Calculated properties

Q: What does r2SCAN, of the electrons alone, at long wavelengths give for NaBeBr<sub>3</sub> (#15)?
A: The birefringence is 0.022 and the refractive index is 1.728.

Task: estimate the r2SCAN meta-GGA result for MoCrCoP3 (P63mc).
Answer: density 6.48 g/cm³, cohesive energy 4.52 eV/atom and states at Fermi level 0.318 per eV per atom

Task: estimate the r2SCAN+U result for K<sub>2</sub>AgCoF<sub>6</sub> (#225).
Answer: volume 15.3 Å³ per atom

Task: estimate the HSE06 hybrid DFT result for hexagonal barium titanium trisulfide (#194).
Answer: formation energy -1.85 eV per atom

Q: What does r2SCAN meta-GGA give for molybdic oxide (#7)?
A: The electronic permittivity by r2SCAN is 5.24.
Experimentally, MoO3 (Pnma) has an electronic permittivity of 5.31.

Task: estimate the r2SCAN meta-GGA result for SrSnP (P4/nmm).
Answer: share of sunlight that a flat surface absorbs 56 %, plasmonic quality −ε1/ε2 at 532 nm 0.00, reflectance at 532 nm 39 %, transmittance of daylight through a film 10 nm thick 43 %, contrast of the reflectance between polarisations at 532 nm 9 points and ratio of the second-greatest to the greatest of the three principal plasma energies 1

Task: estimate the r2SCAN+rVV10 result for Pb2IF3 (P4/nmm) (remark: without LO-TO splitting).
Answer: highest zone-center phonon frequency 335 cm⁻¹

Task: estimate the r2SCAN+rVV10 result for Sn<sub>2</sub>SiF<sub>8</sub> (#5).
Answer: theoretical least direct gap 5.34 eV

Q: What does rev-vdW-DF2 give for Ge<sub>2</sub>BrCl<sub>7</sub> (#6)?
A: The density is 2.59 g/cm³ and the energy above competing phases is 19 meV/atom.

Task: estimate the r2SCAN+rVV10 result for α-gallia (remark: without LO-TO splitting).
Answer: highest zone-center phonon frequency 707 cm⁻¹
In experiments on Ga2O3 (corundum, R-3c), the highest zone-centre phonon is 686.7 cm⁻¹ (film, Raman scattering).

Task: estimate the r2SCAN meta-GGA result for ThCo<sub>2</sub>B<sub>6</sub> (#71).
Answer: shear modulus 163.8 GPa and Young's modulus 401 GPa

Q: What does HSE06+D3 give for Hg<sub>3</sub>ZrS<sub>2</sub>Cl<sub>6</sub> (#14)?
A: The theoretical least direct gap is 4.10 eV, the theoretical band gap with spin-orbit coupling is 3.93 eV, the density is 5.24 g/cm³ and the energy above competing phases is -30 meV/atom.
In experiments on Hg3ZrS2Cl6 (monoclinic), the density is 5.13 g/cm³ (X-ray density).

Task: estimate the r2SCAN+rVV10 result for RaCd<sub>2</sub>As<sub>2</sub> (#139).
Answer: mean electron effective mass 0.28 electron masses

Q: What does HSE06 hybrid DFT give for InSiTe<sub>3</sub> (#162)?
A: The theoretical least direct gap is 1.25 eV.

Task: estimate the r2SCAN meta-GGA result for LaScSb (I4/mmm).
Answer: net magnetic moment 0.60 μB per atom

Q: What does r2SCAN meta-GGA give for IrGe (#62)?
A: The density is 14.03 g/cm³, the energy above competing phases is -17 meV/atom, the cohesive energy is 5.82 eV/atom and the states at Fermi level is 0.52 per eV per atom.

Q: What does r2SCAN+rVV10 give for Lu<sub>3</sub>H<sub>4</sub>Br<sub>2</sub> (#164)?
A: The volume is 15.7 Å³ per atom.

Q: What does r2SCAN+rVV10 give for LiAuNb<sub>2</sub>O<sub>6</sub> (#146)?
A: The density is 7.01 g/cm³, the energy above competing phases is 185 meV/atom and the cohesive energy is 5.89 eV/atom.

Q: What does Boltzmann equation in PET-MAD, on a structure that the potential relaxed and DFT didn't give for NaBaBi (P-62m) (temperature: 300)?
A: The mean lattice thermal conductivity at 300 K by the Boltzmann equation in a learned potential is 1.64 W/(m K), the lattice thermal conductivity in its best direction at 300 K by the Boltzmann equation in a learned potential is 2.09 W/(m K), the lattice thermal conductivity in its worst direction at 300 K by the Boltzmann equation in a learned potential is 1.42 W/(m K), the ratio of the best direction's lattice thermal conductivity to the worst's at 300 K by the Boltzmann equation in a learned potential is 1.46, the mean lattice thermal conductivity with one isotope of each element at 300 K by the Boltzmann equation in a learned potential is 1.65 W/(m K) and the mean width of the phonons, as a share of their frequency, at 300 K by the Boltzmann equation in a learned potential is 1.7 %.

Task: estimate the r2SCAN meta-GGA result for Tb<sub>3</sub>CuGeO<sub>7</sub> (#173).
Answer: static dielectric constant 16.0

Task: estimate the phonons alone in PBEsol, at 300 K result for ScAlGe (#63).
Answer: mean free path of electrons at 300 K 10.7 nm

Q: What does r2SCAN+rVV10 give for CaY<sub>3</sub> (#221)?
A: The formation energy is 0.14 eV per atom.

Task: estimate the r2SCAN meta-GGA result for OsRhAl<sub>2</sub> (#139).
Answer: resistivity at 300 K 3.7 μΩ cm

Q: What does r2SCAN meta-GGA give for Hf<sub>2</sub>NH (#156)?
A: The density is 13.01 g/cm³, the energy above competing phases is -47 meV/atom, the cohesive energy is 6.21 eV/atom and the states at Fermi level is 0.17 per eV per atom.